PBEsol run on Ni3Fe2Mn (space group C2/m), -1% axial strain in the [100] direction finished: length of lattice vector a = 12.67 angstrom, unit-cell parameter b = 2.461 angstrom, c-axis length = 4.301 angstrom, crystal density = 8.958 g/cm^3, ⟨dNN⟩ = 2.442 angstrom, shortest center-to-vertex distance in the Ni coordination polyhedron = 2.441 angstrom
PBE run on Be3MnAu3Hg (space group R3), +3% biaxial strain in the (0001) plane finished: electronic DOS in a window of about ±0.4 eV centered on the Fermi energy = 0.344 states/eV per atom, maximum site-projected spin moment = 3.776 Bohr magnetons
PBEsol run on ordered Si0.5Ge0.5 (space group P2_1/m), biaxially strained by +2% in the (001) plane, cell otherwise fixed (remark: without LO-TO splitting) finished: ω_max(Γ) = 466 1/cm [measured: Si0.5Ge0.5 (diamond-type random alloy, Fd-3m): highest zone-centre phonon 490 cm⁻¹ (film, 300 K, Raman scattering)]
revPBE+SOC run on GeS, sheet finished: ionization potential (IP) = 5.04 eV